First-principles data

With HSE06, we obtain for Sr$_{4}$BeSb$_{2}$Te$_{2}$ [P4$_{2}$/mmc, #131] a calculated E$_{g}$ (direct) of 1.09 eV.
With PET-MAD, on structures that it relaxed and DFT didn't, we obtain for CaZrP$_{2}$ (10$\bar{1}$4) [R$\bar{3}$m, #166] (remark: on (10−14), with the saddle 0.05 eV below the gas) an E$_{a}$(H$_{2}$O(g) dissociative adsorption, MLIP//MLIP) of 0.00 eV.
Calculations on V2O5 [C2/m] with r2SCAN+D4 yield a shear modulus of 28 GPa and a modulus of elasticity of 71 GPa.
With r2SCAN, we obtain for NaPt$_{8}$ [P$\bar{3}$m1, #164] a formation enthalpy of -0.1 eV atom⁻¹.
Calculations on Zn3Ga4Al3Ge3N13 [P63] with HSE06 yield a calculated energy gap of 3.0 eV.
With r2SCAN, we obtain for La$_{3}$Ga$_{5}$SiO$_{14}$ (10$\bar{1}$0) [P3, #143] a surface energy per unit area of 1.2 J/m^2.
Calculations on Ti$_{2}$TaO$_{2}$N [Amm2, #38] with r2SCAN yield a volumetric mass density of 8.43 g/cm^3, a signed distance to the hull of all other phases (positive above) of 60 meV per atom, an atomization energy per atom of 6.94 eV atom⁻¹ and a total DOS at the Fermi energy of 0.10 per eV per atom.
With r2SCAN, we obtain for LaRuOsSi$_{2}$ (103) [P4/nmm, #129] a work function Φ of 3.9 eV.
With RPBE, we obtain for BaIrSn$_{2}$ (010) [Cmcm, #63] (slab: large) a RPBE-calculated carbon adsorption energy ΔE_C* of 3.48 eV, an adsorption energy of CH$_{3}$ calculated with the RPBE functional of 0.81 eV and an energy of adsorption of C minus that of CH$_{3}$ using the Hammer–Hansen–Nørskov revised PBE (RPBE) functional of 2.67 eV.
Calculations on In4TiO8 [R3] with r2SCAN yield an atomic volume of 13 Å3/atom.
Calculations on Ca2AuAs2 [P-6m2] with r2SCAN yield a formation enthalpy of -1.0 eV atom⁻¹.
With r2SCAN, we obtain for TiPd$_{2}$ [I4/mmm, #139] a formation enthalpy of -0.6 eV atom⁻¹.
Calculations on Mn$_{2}$GaCrS$_{4}$ [P$\bar{3}$m1, #164] with r2SCAN yield an atomic volume of 20 Å3/atom.
With r2SCAN+rVV10, we obtain for Y$_{2}$CClF [P321, #150] an interlayer sliding barrier of 0.19 meV/Å² and a sliding energy barrier (higher value if there are two interlayer gaps) of 2.90 meV/Å².
With PBEsol, with HSE06's band energies, we obtain for In$_{2}$GaN$_{3}$ [Cmc2$_{1}$, #36] (carriers: electrons) a best-axis electron mobility from a full-matrix-element calculation of 3900 cm2/V·s, a weighted electron mobility μ(m*$_{DOS}$/m$_{e}$)^(3/2) of 140 cm2/V·s, an electron transport lifetime τ$_{tr}$ of 250 fs, an n-type Seebeck coefficient magnitude predicted by that model for 10¹⁸ carriers/cm³ of 190 uV/K, an acoustic phonon contribution to electron resistivity (to the nearest 5%) of 20 % and a m*$_{DOS}$ (electrons, HSE06 bands) of 0.12 m₀.
With r2SCAN, we obtain for Li$_{2}$Si$_{4}$O$_{9}$ [C2/c, #15] an atomic volume of 12 Å3/atom.
Calculations on Cu$_{11}$Hg$_{6}$ZnSn$_{5}$BTe$_{24}$ [P1, #1] with HSEsol yield a volumetric mass density of 6.81 g/cm^3.
With HSE06, we obtain for Ga$_{5}$Al$_{4}$SbAs$_{6}$P$_{2}$ [Imm2, #44] a net spin moment of 0.0 μ_B/atom.
With revTPSS, we obtain for MoRe$_{2}$C [P$\bar{3}$m1, #164] a net spin moment of 0.0 μ_B/atom.
With HSE06, we obtain for Ag$_{2}$MgNb$_{2}$O$_{4}$F$_{6}$ [P2$_{1}$/c, #14] a calculated energy gap of 3.4 eV.
Calculations on K$_{8}$Ba$_{8}$Nb$_{8}$TeS$_{31}$ [Pm, #6] with HSEsol yield an atomic volume of 28 Å3/atom.
Calculations on Zr$_{2}$NiSi$_{4}$SbTe [Cmmm, #65] with r2SCAN yield a volumetric mass density of 6.14 g/cm^3, an atomization energy per atom of 5.01 eV atom⁻¹ and a total DOS at the Fermi energy of 0.162 per eV per atom.
With r2SCAN, we obtain for Zr$_{6}$RuTe$_{2}$ [P$\bar{6}$2m, #189] a surface energy of the most stable facet and termination of 0.62 J/m^2 and an electron work function for the energetically most favorable surface orientation and termination of 4.77 eV.
With r2SCAN, we obtain for Zr2Ge2SbTe [P4/nmm] a volumetric mass density of 7.16 g/cm^3, an atomization energy per atom of 4.77 eV atom⁻¹ and a total DOS at the Fermi energy of 0.223 per eV per atom.
With PBEsol, we obtain for Ga$_{5}$Al$_{3}$GeO$_{14}$ [P1, #1] an atomic volume of 9 Å3/atom.
With r2SCAN, we obtain for half-Heusler MgNiSb [F-43m] a formation enthalpy of -0.4 eV atom⁻¹.
Calculations on V14SiCH3Se28 [P3] with r2SCAN+rVV10 yield an exfoliation energy per unit area of 10.4 meV/Å².
Calculations on K$_{2}$ZnP$_{2}$O$_{7}$ [P4$_{2}$/mnm, #136] with r2SCAN yield an atomic volume of 15 Å3/atom. Experiment gives it a volume of 14.56 Å³/atom (diffraction).
Calculations on ThHf$_{2}$O$_{6}$ [C2/m, #12] with HSE06 yield a calculated energy gap of 6.7 eV.
Calculations on LaDyO$_{3}$ [Pnma, #62] with r2SCAN+rVV10 yield an atomic volume of 15 Å3/atom.
Calculations on AgZnInTe3 [Cm] with r2SCAN+rVV10 yield a net spin moment of 0.0 μ_B/atom.
Calculations on NiRu3Al4 [P4/mmm] with r2SCAN yield an average formation energy E$_{f}$ for a vacancy set of 1.97 eV.